DFT results

Q: What does vdW-DF-cx give for alpha-arsenic?
A: The elastic constant C<sub>33</sub> is 54.0 GPa, the elastic constant C<sub>44</sub> is 50.9 GPa and the elastic constant C<sub>66</sub> is 50.8 GPa.
In experiments on it, the C33 is 59.11 GPa (295 K, quoted from Pace et al.), the C44 is 22.5 GPa (trigonal, single crystal, 298 K) and the C66 is 50 GPa (single crystal, ultrasonic pulse echo).

Q: What does r²SCAN+rVV10 give for cubic magnesium germanide?
A: The elastic constant C<sub>33</sub> is 126 GPa, the elastic constant C<sub>44</sub> is 49.3 GPa and the elastic constant C<sub>66</sub> is 49.3 GPa.
Experiment gives Mg2Ge (Fm-3m) a C44 of 47 GPa (single crystal, 298 K, adiabatic).

Q: What does DFT-PBE give for cubic boron arsenide (space group #216)?
A: The elastic constant C<sub>33</sub> is 267 GPa, the elastic constant C<sub>44</sub> is 145 GPa and the elastic constant C<sub>66</sub> is 145 GPa.
Measurements on it find a C44 of 149 GPa (cubic, single crystal, 298 K).

Task: estimate the HSE06+D3 result for rock-salt LaTe (space group Fm-3m).
Answer: elastic constant C<sub>33</sub> 187 GPa, elastic constant C<sub>44</sub> 7.3 GPa and elastic constant C<sub>66</sub> 7.3 GPa

Q: What does DFT (LDA) give for hexagonal cesium manganese tribromide (CsMnBr<sub>3</sub>) (space group #194)?
A: The elastic constant C<sub>33</sub> is 49.0 GPa, the elastic constant C<sub>44</sub> is 6.5 GPa and the elastic constant C<sub>66</sub> is 12.3 GPa.
Experimentally, it has a C33 of 39.3 GPa (single crystal, 298 K, ultrasonic phase comparison) and a C44 of 2.9 GPa (single crystal, 298 K, ultrasonic phase comparison).

Q: What does optB86b-vdW give for rock-salt AgBr (space group Fm-3m)?
A: The elastic constant C<sub>33</sub> is 72.6 GPa, the elastic constant C<sub>44</sub> is 6.3 GPa and the elastic constant C<sub>66</sub> is 6.3 GPa.
Experiment gives AgBr (Fm-3m) a C44 of 7.24 GPa (NaCl type, single crystal, 300 K).

Q: What does OFR2 give for Ti2GeC MAX phase (space group P63/mmc)?
A: The elastic constant C<sub>33</sub> is 314 GPa, the elastic constant C<sub>44</sub> is 125 GPa and the elastic constant C<sub>66</sub> is 109 GPa.

Q: What does B3LYP give for orthorhombic lanthanum gallate?
A: The elastic constant C<sub>33</sub> is 305 GPa, the elastic constant C<sub>44</sub> is 97.8 GPa and the elastic constant C<sub>66</sub> is 106 GPa.

Task: estimate the r²SCAN+D4 result for wurtzite cadmium(II) sulfide (space group #186).
Answer: elastic constant C<sub>33</sub> 93.8 GPa, elastic constant C<sub>44</sub> 14.4 GPa and elastic constant C<sub>66</sub> 15.7 GPa
In experiments on it, the C33 is 94.4 GPa (greenockite, single crystal, 298 K), the C44 is 15.04 GPa (wurtzite) and the C66 is 16.05 GPa (hexagonal, single crystal).

Task: estimate the r²SCAN0 result for hexagonal beryllium (Be) (space group #194).
Answer: elastic constant C<sub>33</sub> 420 GPa, elastic constant C<sub>44</sub> 184 GPa and elastic constant C<sub>66</sub> 138 GPa
In the lab, it shows a C33 of 336.4 GPa (hcp, single crystal), a C44 of 162.5 GPa (hcp, single crystal) and a C66 of 132.8 GPa.

Q: What does MS2 give for cassiterite (stannic oxide)?
A: The elastic constant C<sub>33</sub> is 395 GPa, the elastic constant C<sub>44</sub> is 89.1 GPa and the elastic constant C<sub>66</sub> is 192 GPa.
In experiments on it, the C33 is 449 GPa (single crystal, ultrasonic pulse superposition), the C44 is 103.7 GPa (single crystal) and the C66 is 207.4 GPa (single crystal).

Task: estimate the AM05 result for hauerite (manganese disulfide) (space group #205).
Answer: elastic constant C<sub>33</sub> 383 GPa, elastic constant C<sub>44</sub> 77.4 GPa and elastic constant C<sub>66</sub> 77.4 GPa

Task: estimate the r²SCAN+D4 result for half-Heusler titanium nickel tin.
Answer: elastic constant C<sub>33</sub> 252 GPa, elastic constant C<sub>44</sub> 74.2 GPa and elastic constant C<sub>66</sub> 74.2 GPa

Task: estimate the HSEsol result for metallic rhodium (Rh).
Answer: elastic constant C<sub>33</sub> 515 GPa, elastic constant C<sub>44</sub> 225 GPa and elastic constant C<sub>66</sub> 225 GPa
Experiment gives Rh (Fm-3m) a C44 of 184 GPa (single crystal).

Q: What does DFT (LDA) give for NaCl-type strontium selenide?
A: The elastic constant C<sub>33</sub> is 120 GPa, the elastic constant C<sub>44</sub> is 22.2 GPa and the elastic constant C<sub>66</sub> is 22.2 GPa.

Q: What does BLYP give for hexagonal La2O3 (space group P-3m1)?
A: The elastic constant C<sub>33</sub> is 128 GPa, the elastic constant C<sub>44</sub> is 49.4 GPa and the elastic constant C<sub>66</sub> is 37.6 GPa.